[HSE06] Cs4K2SbP (P-6m2), +2% uniaxial strain along [0001], other dimensions held: calculated band gap = 0.67 eV
[PET-OMat-S+D3(BJ) (machine-learned potential)] C₄H₄Cl₂HgN₂O (P2₁/c, #14), at 6 GPa: volume = 10.8 Å³/atom [lab value: C4H4Cl2HgN2O (P21/c) at ambient pressure: volume = 13.60 Å³/atom (295 K, diffraction)]
[OFR2] Zr2TaTe6 (C2/m), +3% shear strain between [100] and [010]: density of states within about 0.2 eV of the Fermi level = 0.465 states/eV per atom
[PBEsol] FeCo5Ge2 (I4/mmm): volume = 11.2 Å³/atom